DFT results

According to r2SCAN+SOC, B1 Hf1 (Cmcm) (remark: doubtful: it includes the strain energy of another functional's geometry) has a ΔEf of -0.78 eV per atom. In the lab, B1 Hf1 (phase not stated) shows a formation enthalpy of -47 kcal/mol (298 K).
According to HISS, As2 In5 P2 Sb1 (Cm) has a calculated band-gap energy of 0.75 eV.
At the DFT-PBEsol level, substitutional nickel on the copper site (next to 8 Au and 4 Zn) in Au4 Cu3 Zn1 (C2/m) (1 out of 12) shows an energy of substitution of 0.18 eV.
At the DFT-PBEsol level, Al1 Mg4 Sn1(101) surface (P4/mmm) (7.7 Å slab) shows a calculated band-gap energy of 0.00 eV.
According to DFT (r2SCAN), a neutral palladium antisite on the silver site in Ag4 Ca1 Pd2 (I4/mmm) (28-site supercell) has an average outward relaxation of the first-neighbor shell around the defect of -0.030 Å and a displacement d_max of the most displaced host atom of 0.156 Å.
According to TPSS, a neutral Cu-on-Ni antisite in NiCuAl3 (P3m1) (30-atom cell) has a mean density of states in a window of roughly ±0.4 eV centred on EF of 0.213 states/eV per atom.
At the r2SCAN+rVV10+SOC level, the (010) surface of CaYCuTe3 (P21/m) (4.2 Å film) shows a valence band maximum below the vacuum level of 5.11 eV.
At the hybrid DFT (HSE06) level, a neutral Ge vacancy in Ba2Rh5Ge4 (Fmmm) (33-atom cell) shows a mean density of states in a window of roughly ±0.4 eV centred on EF of 0.295 states/eV per atom.
At the hybrid DFT (HSE06) level, the (10-10) surface of CoIn8 (P-62m) (6.7 Å film) shows a calculated band-gap energy of 0.00 eV.
According to DFT (r2SCAN), substitutional chromium on the platinum site in Cu3Au-type VPt3 (1 out of 24) has a mean density of states in a window of roughly ±0.4 eV centred on EF of 0.829 states/eV per atom, a spin polarization around the Fermi energy of 67.22 %, a net spin magnetic moment per cell of 15.9 μ_B and a maximum local spin moment of 3.204 μ_B.
At the DFT (r2SCAN) level, Al6 Nb1 Ti1(010) surface (C2/m) (9.5 Å slab) shows a γ_surf of 2.08 J/m².
At the DFT (r2SCAN) level, As1 Ga3 N1 P1(010) surface (Imm2) (3.7 Å slab) shows a calculated band-gap energy of 0.87 eV.
According to SG4, the (100) surface of Pd8Au (I4/mmm) (16.5 Å film) has a calculated band-gap energy of 0.00 eV.
At the LC-ωPBE level, beta-InSe (P63/mmc) shows a calculated max. energy gap near EF of 5.633 eV and a calculated HOMO-LUMO gap of 5.633 eV. As measured, it has a band gap of 1.34 eV (as the energy of the lowest free exciton, at 17 K, by optical absorption, on a single crystal).
At the PET-OMat-S (machine-learned potential) level, substitutional antimony on the hafnium site (15-fold site) in Hf5 Si3 (P63/mcm) (1 out of 20) shows an energy of substitution of 2.38 eV.
At the hybrid DFT (HSE06) level, a neutral vacancy on the indium sublattice (next to 1 In, 2 S and 1 Se) in a sheet of In2 S1 Se1 (32-site supercell) (remark: doubtful) shows an electron affinity of 6.35 eV.
According to DFT-PBEsol, Al1 In3 N5 Sc1(100) surface (Imm2) (3.4 Å slab) has a valence band maximum below the vacuum level of 4.66 eV.
At the HISS level, substitutional tin on the gold site in Au1 In1 Ni4 (F-43m) (1 out of 4) (remark: not the ground state; doubtful) shows a mean density of states in a window of roughly ±0.4 eV centred on EF of 0.543 states/eV per atom.
At the optB88-vdW level, substitutional bromine on the tellurium site (4-fold site) in Te3 Tl2 (C2/m) (1 out of 18) shows a calculated HOMO-LUMO gap of 0.000 eV.
According to PET-OMat-S (machine-learned potential), Mg3CdAsSe2I (P1) has an isotropic aggregate VS of 1.917 km s⁻¹ and a Debye temperature from elastic constants of 205.4 K.
At the WC level, Pd2PtAl (P4/mmm) shows a calculated band-gap energy of 0.00 eV.
According to DFT (r2SCAN), a neutral vacancy on the molybdenum sublattice (site 5 of 5) in Mo11 W1 (Immm) (24-site supercell) has an average outward relaxation of the first-neighbor shell around the defect of -0.017 Å and a displacement d_max of the most displaced host atom of 0.022 Å.
At the DFT (LDA) level, Ba1 Cu3 O4 (Pm-3n) shows a mean density of states in a window of roughly ±0.4 eV centred on EF of 0.666 states/eV per atom.
At the DFT (r2SCAN) level, As2 Co1 U1(100) surface (P4/nmm) (3.9 Å slab) shows a magnetization M of 0.33 Bohr magnetons per atom.